Calculated properties

- F3O4PSn3 in P1, S_{O} (1-fold site), 1 in 12: HSE06 theoretical widest gap near the Fermi level 4.317 eV, theoretical gap between filled and empty levels 4.317 eV; vs experiment: F3O4PSn3 (R3): optical gap 4.31 eV (at room temperature, by diffuse reflectance, on a powder)
- MgSiO3 post-perovskite in Cmcm, Cr substituting for Si, 16.7% Cr: HSE06 theoretical widest gap near the Fermi level 2.486 eV, theoretical gap between filled and empty levels 2.486 eV, net spin moment of the cell 2 μB, largest spin moment on one atom 1.801 μB; vs experiment: undoped MgSiO3 (enstatite, Pbca): band gap 8.8 eV (300 K, normal-incidence specular reflectance)
- chalcopyrite As2MgSi in I-42d, Mg-site vanadium, 1 in 10: DD-r2SCANH (remark: doubtful) theoretical widest gap near the Fermi level 1.210 eV, theoretical gap between filled and empty levels 1.210 eV; vs experiment: undoped As2MgSi (I-42d): optical gap 1.83 eV (at an unstated temperature)
- Al7P3As4 in P1, Sb substituting for As (site 4 of 4), 1 in 8: PBEsol theoretical widest gap near the Fermi level 1.107 eV, theoretical gap between filled and empty levels 1.107 eV
- GeSe2 in I-42d: optB88-vdW theoretical widest gap near the Fermi level 1.784 eV, theoretical gap between filled and empty levels 1.784 eV; vs experiment: GeSe2 (amorphous): optical gap 2.2 eV (optical absorption)
- β-CCuNS in P63mc, Sb_{Cu}, 1 in 8: optPBE-vdW theoretical widest gap near the Fermi level 0.749 eV, theoretical gap between filled and empty levels 0.749 eV; vs experiment: undoped CCuNS (P63mc): band gap 3.6 eV
- scrutinyite-type O2Sn, W_{Sn}, 1 in 8: HISS (remark: doubtful: the cell may not be fully relaxed) theoretical widest gap near the Fermi level 2.990 eV, theoretical gap between filled and empty levels 1.723 eV; vs experiment: O2Sn (Pbcn): band gap 3.74 eV (film, optical transmission)
- Au3La3Sb4 in I-43d, P_{Sb}, 1 in 16: r2SCAN+D4+SOC theoretical widest gap near the Fermi level 0.664 eV, theoretical gap between filled and empty levels 0.664 eV; vs experiment: undoped Au3La3Sb4 (I-43d): band gap 0.15 eV (polycrystal, optical reflectivity)
- ordered Mg0.25Zn0.75Te in Amm2, Cd_{Zn} (site 1 of 2), 5.56% Cd: HSE06 theoretical widest gap near the Fermi level 2.146 eV, theoretical gap between filled and empty levels 2.146 eV; vs experiment: undoped Mg0.25Zn0.75Te (alloy, F-43m): band gap 2.4 eV (UV-vis-NIR transmittance)
- ordered ZnS0.25Se0.75 in Cm, neutral V_{Se} (site 3 of 3), 32-atom cell: HSE06 theoretical widest gap near the Fermi level 2.784 eV, theoretical gap between filled and empty levels 2.784 eV
- wolframite-type NbO4Sc, Ir_{Nb}, 1 in 4: HSE06 theoretical widest gap near the Fermi level 1.733 eV, theoretical gap between filled and empty levels 1.429 eV, net spin moment of the cell 2 μB; vs experiment: NbO4Sc (P2/c): optical gap 4.8 eV (from a fit with excitons, not a Tauc plot, at room temperature, by diffuse reflectance, on a powder)
- ThOHCl in R-3m: rVV10 theoretical widest gap near the Fermi level 3.559 eV, theoretical gap between filled and empty levels 3.559 eV
- ordered MgS0.25Te0.75 in Pmm2, neutral Te_{S}, 32-atom cell: HISS theoretical widest gap near the Fermi level 3.191 eV, theoretical gap between filled and empty levels 3.191 eV
- CdP2Si in I-42d, Mg_{Cd}, 1 in 8: RS-DDH theoretical widest gap near the Fermi level 1.925 eV, theoretical gap between filled and empty levels 1.925 eV; vs experiment: undoped CdP2Si (chalcopyrite, I-42d): band gap 2.2 eV (0 K)
- As2Ba2Ge in P21/c, In_{Ge}, 1 in 8: r2SCAN theoretical widest gap near the Fermi level 0.386 eV, theoretical gap between filled and empty levels 0.185 eV
- O2Si in Pnnm: PBE0 theoretical widest gap near the Fermi level 8.148 eV, theoretical gap between filled and empty levels 8.148 eV; vs experiment: O2Si (amorphous, fused silica): band gap 9.0 eV (298 K)
- ZrTi2Sn2Se10, neutral Sn vacancy in a sheet, 30-atom cell: HSE06 (remark: doubtful: a missing or small moment may come from starting with too little spin, or none) theoretical widest gap near the Fermi level 0.727 eV, theoretical gap between filled and empty levels 0.000 eV
- ordered KNaS0.5Se0.5 in P4mm, neutral Se_{S}, 48-atom cell: vdW-DF-C09 theoretical widest gap near the Fermi level 2.195 eV, theoretical gap between filled and empty levels 2.195 eV
- Hf2O6SnSr in R3, neutral V_{O} (next to 2 Hf), 30-atom cell: r2SCAN+D3(BJ)-ATM theoretical widest gap near the Fermi level 1.292 eV, theoretical gap between filled and empty levels 1.292 eV
- Br4STl6 in P4/mnc: HSE06 theoretical widest gap near the Fermi level 2.471 eV, theoretical gap between filled and empty levels 2.471 eV
- scheelite-type LuO4V in I41/a, Pb_{V}, 1 in 4: r2SCAN50 theoretical widest gap near the Fermi level 4.298 eV, theoretical gap between filled and empty levels 1.645 eV, net spin moment of the cell 1 μB, largest spin moment on one atom 0.446 μB; vs experiment: undoped LuO4V (I41/amd): band gap 3.79 eV (normal-incidence reflectance maximum)
- ordered Mg0.5Zn0.5O in Pmma: HSE06 theoretical widest gap near the Fermi level 4.342 eV, theoretical gap between filled and empty levels 4.342 eV; vs experiment: Mg0.5Zn0.5O (alloy, P63mc): band gap 4.5 eV (film)
- Zn2SiO4 in I-42d: LDA theoretical widest gap near the Fermi level 2.723 eV, theoretical gap between filled and empty levels 2.723 eV; vs experiment: Zn2SiO4 (willemite, R-3): band gap 5.4 eV
- AsClSe, freestanding sheet: HSEsol theoretical widest gap near the Fermi level 1.879 eV, theoretical gap between filled and empty levels 1.879 eV
- Br2Yb in Pbcn, La_{Yb}, 1 in 8: HSE06 (remark: doubtful: a missing or small moment may come from starting with too little spin, or none; 4f levels left out) theoretical widest gap near the Fermi level 5.263 eV, theoretical gap between filled and empty levels 0.000 eV
- AuNaO2 in Cmcm, neutral O_{i}, 48-atom cell: HSE06 theoretical widest gap near the Fermi level 2.894 eV, theoretical gap between filled and empty levels 2.894 eV
- BaSrGa4O8 in P-31m, neutral Li interstitial, 42-atom cell: PBEsol theoretical widest gap near the Fermi level 2.819 eV, theoretical gap between filled and empty levels 0.000 eV
- cubic TiS2 in Fd-3m: HSE06 theoretical widest gap near the Fermi level 0.260 eV, theoretical gap between filled and empty levels 0.260 eV; vs experiment: TiS2 (P-3m1): band gap 0.3 eV (give or take 0.1, an indirect gap, at an unstated temperature, by angle-resolved photoemission, on a nearly stoichiometric sample)
- Mg5O6Zn in Pmmm: PBEsol theoretical widest gap near the Fermi level 3.266 eV, theoretical gap between filled and empty levels 3.266 eV
- Mn3O4 in I41/a, neutral V_{O}, 28-atom cell: HSE06 theoretical widest gap near the Fermi level 1.326 eV, theoretical gap between filled and empty levels 1.326 eV, net spin moment of the cell 12 μB, largest spin moment on one atom 4.588 μB
- calcite-type FeBO3 in R-3c, Zn substituting for Fe, 1 in 8: PBEsol theoretical widest gap near the Fermi level 0.265 eV, theoretical gap between filled and empty levels 0.000 eV
- Al2GaIn3N6 in R3: PBEsol theoretical widest gap near the Fermi level 0.771 eV, theoretical gap between filled and empty levels 0.771 eV